Simulation summary

At the TM level, AlB2-type scandium diboride [P6/mmm] (-0.8% equibiaxial strain in (0001)) shows an atomic volume of 9.8 A^3/atom. When unstrained ScB2 (P6/mmm) is measured, the volume is 10.08 Å³/atom (diffraction).
According to vdW-DF-cx, BaCu2GeS3Se [P1] (-1% biaxial strain in the (100) plane) has a computed min. direct gap of 0.922 eV.